Calculated properties

At the HSE06@PBE level, the (0001) surface plane of low quartz (SiO$_{2}$) (slab thickness = 5.5 Å) shows an E$_{vac}$ − E$_{VBM}$ of 9.64 eV. In experiments on SiO2 (amorphous), the ionisation energy is 9.4 eV.
At the PBE level, the (110) surface of CdO in F-43m (10.6 Å film) shows an E$_{vac}$ − E$_{VBM}$ of 5.66 eV.
At the WC level, an isolated sheet of Mo$_{3}$Se$_{2}$STe$_{3}$ (remark: doubtful) shows an E$_{vac}$ − E$_{VBM}$ of 5.33 eV.
At the PBE level, a sheet of SnBi2Se2Te2 in R3m (1 layer) (remark: doubtful) shows an E$_{vac}$ − E$_{VBM}$ of 3.64 eV.
At the PBE level, the (11$\bar{2}$0) surface plane of CdSnSb$_{2}$ in R3m (slab thickness = 4.7 Å) shows an E$_{vac}$ − E$_{VBM}$ of 4.92 eV.
According to HSE06, an isolated sheet of ZrSnS$_{4}$ in P2/m (1L) has an E$_{vac}$ − E$_{VBM}$ of 7.22 eV.
According to PBE+D4, a sheet of In2TeSe in R3m (3 layers) (remark: doubtful) has an E$_{vac}$ − E$_{VBM}$ of 4.81 eV.
At the PBE level, the (110) surface plane of 3C-SiC (d$_{slab}$ = 9.3 Å, hydrogen termination) shows an E$_{vac}$ − E$_{VBM}$ of 5.11 eV.
According to HSE06@PBE, the (110) surface of InAlN2 in I-42d (6.6 Å film) has an E$_{vac}$ − E$_{VBM}$ of 6.07 eV.
At the PBEsol level, the (001) surface plane of diamond cubic Si in Fd$\bar{3}$m (d$_{slab}$ = 5.4 Å, hydrogen termination) shows an E$_{vac}$ − E$_{VBM}$ of 5.36 eV.
At the HSE06@PBE level, the (010) surface plane of GaAlSe$_{3}$ in Cc (slab thickness = 6.8 Å) shows an E$_{vac}$ − E$_{VBM}$ of 6.21 eV.
At the LDA level, an isolated sheet of orthorhombic GeSe (1L) shows an E$_{vac}$ − E$_{VBM}$ of 4.76 eV. As measured, GeSe (orthorhombic layered, Pnma) has an ionisation energy of 5.48 eV (XPS).
According to PBE, the (010) surface plane of MgZn$_{2}$SeTe$_{2}$ in Imm2 (slab thickness = 4.3 Å) has an E$_{vac}$ − E$_{VBM}$ of 5.42 eV.
According to PBE, the (11-20) surface of K2CdZnBi2 in P-6m2 (7.2 Å film) has an E$_{vac}$ − E$_{VBM}$ of 3.68 eV.
At the PBEsol level, the (010) surface plane of orthorhombic AgInS$_{2}$ (slab thickness = 8.2 Å) shows an E$_{vac}$ − E$_{VBM}$ of 5.86 eV.
According to PBE, the (11$\bar{2}$0) surface plane of GaAl$_{2}$PAs$_{2}$ in P3m1 (slab thickness = 7.9 Å) has an E$_{vac}$ − E$_{VBM}$ of 5.34 eV.
According to optB88-vdW, the (010) surface of SnSi3 in Fmm2 (4.8 Å film, hydrogen-capped) has an E$_{vac}$ − E$_{VBM}$ of 5.15 eV.
According to HSEsol, a (11-20) film of CdSiAs2 (about 8 Å thick (on the ordered crystal's own axes), with Bi for the outermost As) has an E$_{vac}$ − E$_{VBM}$ of 4.81 eV.
At the LDA level, an isolated sheet of α-SnO (4-layer) shows an E$_{vac}$ − E$_{VBM}$ of 4.51 eV. Experiment gives SnO (P4/nmm) an ionisation energy of 4.65 eV (film, p-type, measured in air, photoelectron spectroscopy in air).
According to HSE06, the (110) surface plane of half-Heusler LiCdAs in F$\bar{4}$3m (slab thickness = 11.2 Å) has an E$_{vac}$ − E$_{VBM}$ of 4.61 eV.
According to PBE+D3, the (110) surface plane of zincblende InP in F$\bar{4}$3m (slab thickness = 8.2 Å) has an E$_{vac}$ − E$_{VBM}$ of 5.15 eV. When it is measured, the ionisation energy is 5.69 eV ((110) face, photothreshold).
According to HSE06, an isolated sheet of Hf$_{3}$Se$_{2}$S$_{4}$ has an E$_{vac}$ − E$_{VBM}$ of 6.53 eV.
At the LDA level, an isolated sheet of SiS$_{2}$ in P2$_{1}$/c (1L) shows an E$_{vac}$ − E$_{VBM}$ of 6.65 eV.
At the HSE06@PBE level, the (110) surface plane of BeZnO$_{2}$ in I$\bar{4}$2d (slab thickness = 7.6 Å) shows an E$_{vac}$ − E$_{VBM}$ of 7.69 eV.